Simulation summary

Experimentally, unstrained ZnS (F-43m) has an electron mass of 0.2 m_e (infrared cyclotron resonance in pulsed fields). According to HSE06 hybrid DFT, 15R-zinc sulfide (uniaxial [0001] strain of +1.5%, laterally clamped) has an average electron effective mass of 0.20 mₑ.

According to r2SCAN meta-GGA, Zr4P3O (Cmmm) (+1.2% shear strain between [001] and [010]) has an average nearest-neighbour interatomic distance of 2.501 Å, a smallest first-neighbour distance of oxygen of 2.408 Å and a longest O bond length in the first coordination shell of 2.510 Å.

According to r2SCAN meta-GGA, Fe2NiPb (P4/mmm, no. 123) has a bulk modulus B_0 of 131 GPa.

According to GGA-PBEsol, ZrPt5Cu2 (I4/mmm) has a lowest zone-centre optic mode frequency (negative when imaginary) of 91.45 1/cm.

According to r2SCAN meta-GGA, TiAl2 (I41/amd) (+1.5% biaxial strain in the (001) plane) has an out-of-plane strain ε_⊥ for the (001) orientation of -0.867 %.

At the HSE06 hybrid DFT level, Al2SnS (I-42d) shows a calculated direct gap E_g,dir of 1.902 eV and a hole effective mass (harmonic mean over directions) of 1.136 mₑ.

According to TM, Mg3RuPd2Sn3 (P-62m, no. 189) (remark: doubtful) has a DOS near E_F (about ±0.2 eV) of 0.491 states/eV per atom.

According to PET-OMAD-S (machine-learned potential), RbBeP (P63/mmc) has a bulk modulus B_0 of 42 GPa.

At the PET-OMat-S (machine-learned potential) level, Li2GaAlO4 (Pmn21, no. 31) shows a lowest zone-centre optic mode frequency (negative when imaginary) of 125.3 1/cm.

According to DFT-LDA, V3Nb3Ge2Si (P-62m, no. 189) (remark: doubtful) has a formation energy of -0.50 eV/atom.

According to r2SCAN meta-GGA, WHf2VO8 (P2/m) (on the lattice of WTi2VO8) has a DOS near E_F (about ±0.4 eV) of 0.308 states/eV per atom, a spin polarization near the Fermi level of 43.42 % and a highest spin magnetic moment among all atomic sites of 1.712 Bohr magnetons.

At the HSE06 hybrid DFT level, Sc2FeCo3 (R-3m, no. 166) (under biaxial strain of +1.6% in the (0001) plane, other dimensions fixed) shows a net magnetization of 0.86 μB/atom.